Calculated properties

Crystal, Space group, Case, Theory, Remark, Result, lab value
Se₃SnTeZr, P3m1, -, r2SCAN+rVV10, -, calculated energy gap 0.00 eV, -
LaNbO₈Si₂, I4̄m2, +0.8% biaxial strain in the (100) plane, GGA-PBE, -, reciprocal of the direction-averaged inverse hole effective mass 1.226 mₑ, -
Ru2Nb2CN3, I4/mmm, at 10 GPa, PET-OMat-S (machine-learned potential), -, V/N 10.2 Å3/atom, -
wurtzite GaP, P6₃mc, +1.5% biaxial strain in the (0001) plane, GGA-PBEsol, -, V/N 20.6 Å3/atom, unstrained GaP (F-43m): volume 20.24 Å³/atom (diffraction)
14H-CSi, P3m1, +3% biaxial strain in the (0001) plane, GGA-PBE, -, out-of-plane strain normal to (0001) -0.566 %, -
MnS₂Zn, Cm, "+1% biaxial strain in the (001) plane, other dimensions held", r2SCAN+rVV10, -, total magnetic moment per atom 0.00 Bohr magnetons per atom, -
AgBiBr₆Cs₂, Fm3̄m, -, GGA-PBEsol, -, static dielectric constant 15.0, -
Br₂Hg, P4₂/nmc, -1% biaxial strain in the (001) plane, LDA, -, lowest optical phonon frequency at Γ (imaginary shown as negative) 12.34 1/cm, -
GeN₂Zn, P3m1, on the lattice of ZnSiN2, PET-OMAD-S+D3(BJ) (machine-learned potential), without LO-TO splitting, highest-frequency Γ mode without LO–TO splitting 870 1/cm, "unstrained GeN2Zn (Pna21): highest zone-centre phonon 785.9 cm⁻¹ (single crystal, polarized micro-Raman)"
Sc2InGaO6, R3, -, MACE-MPA-0 (machine-learned potential), -, lowest optical phonon frequency at Γ (imaginary shown as negative) 150.5 1/cm, -
SSeTi, -, "two-dimensional (2D) nanosheet, on the lattice of SnSSe", HSE, doubtful, E_vac − E_CBM 5.26 eV, -
grattarolaite (Fe₃O₇P), -, -2.4% biaxial strain in the (0001) plane, LDA, not the ground state, maximum spin magnetic moment on a single atom 4.162 μB, "unstrained Fe3O7P (rhombohedral, non-centrosymmetric, R3m): ordered moment 4.3 μB (powder, for Fe)"
MgV2O6, C2/m, -0.8% uniaxial strain along [100], PET-MAD-S 1.6 (machine-learned potential), -, V/N 13.2 Å3/atom, unstrained MgV2O6 (C2/m): volume 11.28 Å³/atom (diffraction)
ordered Ga₀.₅Al₀.₅P, P3m1, -, GGA-PBEsol, -, electron effective mass m* 0.28 mₑ, -
cubic O₂Ti, Fm3̄m, -, GGA-PBE, -, electron effective mass m* 0.75 mₑ, "O2Ti (anatase, I41/amd): electron mass 1 m_e (smallest effective mass, slightly oxygen-deficient)"
Ba₂O₆TiZr, Fm3̄m, started as Fm-3m, GGA-PBEsol, -, V/N 13.6 Å3/atom, -